tetragonal MgZn₄O₅ (space group I4̄, no. 82); DFT-r2SCAN (remark: without LO-TO splitting); top optical phonon: 553 cm-1
rhombohedral Hf₂V₃Pt (space group R3̄m, no. 166), +1.5% uniaxial strain parallel to [0001]; DFT-r2SCAN (remark: without LO-TO splitting); top optical phonon: 321 cm-1
HfRhPtSi (space group I-4m2); PET-OMat-S (machine-learned potential) (remark: without LO-TO splitting); top optical phonon: 262 cm-1
monoclinic IO₂F (space group Cc, no. 9), +2% biaxial strain parallel to (010); PET-OMat-S+D3(BJ) (machine-learned potential) (remark: without LO-TO splitting); top optical phonon: 855 cm-1
rhombohedral YInSe₂ (space group R3m, no. 160); PET-OMAD-S (machine-learned potential) (remark: without LO-TO splitting); top optical phonon: 198 cm-1
BaSrCo2Ga2Sn4 (space group Amm2); PET-OMat-S (machine-learned potential) (remark: without LO-TO splitting); top optical phonon: 246 cm-1
FeSi-type RuGe, +0.75% biaxial strain parallel to (111); DFT-r2SCAN (remark: without LO-TO splitting); top optical phonon: 298 cm-1
rhombohedral LaGaO3 (space group R-3c), -2% uniaxial strain along [0001]; DFT-PBEsol (remark: without LO-TO splitting); top optical phonon: 703 cm-1
WRe3S6Te2 (space group P3m1); rVV10 (remark: without LO-TO splitting); top optical phonon: 382 cm-1
tetragonal BaGaAlSe₄ (space group P4/nbm, no. 125), -1.5% biaxial strain parallel to (001); MACE-MPA-0 (machine-learned potential) (remark: without LO-TO splitting); top optical phonon: 369 cm-1
monoclinic Fr₂Cs₃RbH₆ (space group Cm, no. 8); DFT-PBEsol (remark: without LO-TO splitting); top optical phonon: 710 cm-1
scheelite ScVO₄, -2% biaxial strain parallel to (110); DFT-PBEsol (remark: without LO-TO splitting); top optical phonon: 845 cm-1; vs experiment: unstrained ScVO4 (I41/a): highest zone-centre phonon = 826.1 cm⁻¹ (powder, Raman)
CoNiW2As4 (space group P-3m1), on the lattice of CoNiW2P4; DFT-r2SCAN (remark: without LO-TO splitting); top optical phonon: 345 cm-1
3R-TaS₂, -1% uniaxial strain parallel to [0001]; optB88-vdW (remark: without LO-TO splitting); top optical phonon: 400 cm-1; vs experiment: unstrained TaS2 (2H, P63/mmc): highest zone-centre phonon = 400 cm⁻¹ (Raman spectroscopy)
hexagonal ScSi₂ (space group P6/mmm, no. 191), with the lattice vectors of YSi₂; DFT-HSE06 (remark: without LO-TO splitting); top optical phonon: 396 cm-1
L21 ScCo₂Sn, +1.5% biaxial strain parallel to (001); DFT-r2SCAN (remark: without LO-TO splitting); top optical phonon: 268 cm-1